First-principles data

orthorhombic Al₄Ba₃Ge₄ [No. 71]; DFT (r2SCAN); volume per atom 25.4 Å³/atom
hexagonal Ni₂SrSi [No. 194]; DFT (r2SCAN); volume per atom 18.3 Å³/atom
LaZn2Al2 [I4/mmm]; DFT (PBEsol); volume per atom 19.3 Å³/atom; vs experimental value: volume 20.29 Å³/atom (diffraction)
monoclinic Sr₃Cu₂CN₄ [No. 5]; DFT (r2SCAN); volume per atom 16.2 Å³/atom
half-Heusler PbAuEr; DFT (r2SCAN); volume per atom 25.5 Å³/atom; vs experimental value: volume 25.00 Å³/atom (diffraction)
monoclinic WS₄ [No. 8]; r2SCAN+D4; volume per atom 20.9 Å³/atom
trigonal InPb₃S₃Br [No. 156]; r2SCAN+rVV10; volume per atom 28.4 Å³/atom
tetragonal InTlAc₂La₄ [No. 139]; r2SCAN+rVV10; volume per atom 33.7 Å³/atom
hexagonal Hg₃Sr [No. 194]; DFT (r2SCAN); volume per atom 27.2 Å³/atom
trigonal Th₂SrN₂F₄ [No. 164]; DFT (r2SCAN); volume per atom 15.8 Å³/atom
orthorhombic Nb₅B₃C [No. 63]; DFT (r2SCAN); volume per atom 12.3 Å³/atom
tetragonal V₂CeCaO₈ [No. 119]; r2SCAN+rVV10; volume per atom 13.6 Å³/atom
wolframite InTaO4 [P2/c]; optB86b-vdW; volume per atom 12.2 Å³/atom; vs experimental value: volume 11.98 Å³/atom (diffraction)
monoclinic VMnTl₂Br₆ [No. 14]; r2SCAN+U+rVV10; volume per atom 28.4 Å³/atom
orthorhombic SiNCl [No. 29]; r2SCAN+D4; volume per atom 17.5 Å³/atom
CaHg5TlF [P4/nmm]; r2SCAN+rVV10; volume per atom 22.9 Å³/atom
Li2TlBi2 [I4mm]; r2SCAN+rVV10; volume per atom 25.1 Å³/atom
rhombohedral SnCsF₃ [No. 160]; DFT (LDA); volume per atom 20.2 Å³/atom; vs experimental value: SnCsF3 (P21/c): volume 22.72 Å³/atom (296 K, diffraction)
tetragonal IrNiCa₂N₂ [No. 136]; r2SCAN+rVV10; volume per atom 15.4 Å³/atom
Na2BaCu3P3 [P-6m2]; r2SCAN+rVV10; volume per atom 19.6 Å³/atom
tetragonal PdNaSe [No. 129]; DFT (r2SCAN); volume per atom 20.1 Å³/atom
cubic In₂PtNa [No. 225]; DFT (PBE); volume per atom 20.0 Å³/atom
RbHTe [R3m]; r2SCAN+rVV10; volume per atom 33.5 Å³/atom
orthorhombic Y₂AsPo₅ [No. 38]; r2SCAN+rVV10; volume per atom 31.3 Å³/atom